r2SCAN meta-GGA run on Sr4FeScO8 in P4/mmm finished: net magnetization = 0.29 Bohr magnetons per atom
HSE06 hybrid DFT run on Li5CuS3 in Imm2 finished: net magnetization = 0.00 Bohr magnetons per atom
r2SCAN+U run on Na2Cr2TcO6 in Cm (remark: the magnetic order is undecided) finished: net magnetization = 0.27 Bohr magnetons per atom
r2SCAN0 run on Li2GeO3 in C2/m finished: net magnetization = 0.00 Bohr magnetons per atom
r2SCAN meta-GGA run on Gd3ScO6 in R-3 finished: net magnetization = 0.00 Bohr magnetons per atom
GGA-PBE run on Sr2MnPtO6 in I4/m finished: net magnetization = 0.00 Bohr magnetons per atom
GGA-PBE run on Mg4Sb2Te in Fd-3m finished: net magnetization = 0.00 Bohr magnetons per atom
r2SCAN+rVV10 run on ordered Cs0.5K0.5SnI3 in R3 finished: net magnetization = 0.00 Bohr magnetons per atom
r2SCAN+D3 run on MgCd2O(OH)4 in P-3m1 finished: net magnetization = 0.00 Bohr magnetons per atom
r2SCAN+U run on Ni5Te2O12 in R-3 finished: net magnetization = 0.00 Bohr magnetons per atom
r2SCAN+D3 run on Eu2Bi2Te2S3 in P-3m1 finished: net magnetization = 1.55 Bohr magnetons per atom
GGA-PBE run on Th2UTe6 in Immm finished: net magnetization = 0.00 Bohr magnetons per atom
r2SCAN meta-GGA run on CsAgGeF6 in P312 finished: net magnetization = 0.00 Bohr magnetons per atom
GGA-PBE run on MgSc2O4 in Fd-3m finished: net magnetization = 0.00 Bohr magnetons per atom
r2SCAN+rVV10 run on TiS3 in P21/m finished: net magnetization = 0.00 Bohr magnetons per atom
r2SCAN meta-GGA run on Ba3WB2O9 in Cm finished: net magnetization = 0.00 Bohr magnetons per atom
GGA-PBE run on SrMgSi in P4/nmm finished: net magnetization = 0.00 Bohr magnetons per atom
r2SCAN meta-GGA run on Mn3FeGaS6 in P3m1 finished: net magnetization = 0.00 Bohr magnetons per atom
r2SCANh run on ZrAuGa in F-43m finished: net magnetization = 0.00 Bohr magnetons per atom
r2SCAN+rVV10 run on KCuThS3 in Cmcm finished: net magnetization = 0.00 Bohr magnetons per atom
r2SCAN meta-GGA run on V6OsZn in Pm-3 finished: net magnetization = 0.00 Bohr magnetons per atom
r2SCAN meta-GGA run on Li2Y2Co15 in P1 finished: net magnetization = 1.26 Bohr magnetons per atom
GGA-PBE run on BaYCuSe3 in Cmcm finished: net magnetization = 0.00 Bohr magnetons per atom
GGA-PBE run on Ca2VBr2Cl4 in C2/m finished: net magnetization = 0.33 Bohr magnetons per atom
r2SCAN+rVV10 run on SrRhSi in P4/nmm finished: net magnetization = 0.00 Bohr magnetons per atom
GGA-PBE run on Fe3Sn in Fm-3m finished: net magnetization = 1.62 Bohr magnetons per atom; vs observed: Fe3Sn (P63/mmc): saturation moment per atom = 1.7 μB (single crystal, 2 K, SQUID magnetometry)
r2SCAN+U run on K2V3O6(PO4) in Pna21 (remark: the magnetic order is undecided) finished: net magnetization = 0.12 Bohr magnetons per atom
r2SCAN+rVV10 run on ZnAlSbTe in Pmm2 finished: net magnetization = 0.00 Bohr magnetons per atom
HSE06 hybrid DFT run on RbCdBr3 in P63/mmc finished: net magnetization = 0.00 Bohr magnetons per atom
r2SCAN meta-GGA run on La2GdNi6 in I41/amd finished: net magnetization = 0.79 Bohr magnetons per atom
GGA-PBE run on Na2PtH6 in Fm-3m finished: net magnetization = 0.00 Bohr magnetons per atom
GGA-PBE run on UBeSi in P63/mmc finished: net magnetization = 0.71 Bohr magnetons per atom